DFT results

- yttrium disilicide (YSi2) in P6/mmm: DFT-LDA average volume per atom 18.1 Å^3/atom; vs measured: volume 17.53 Å³/atom (diffraction)
- Be4SeS3 in P-43m: revPBE+D3(BJ) average volume per atom 14.4 Å^3/atom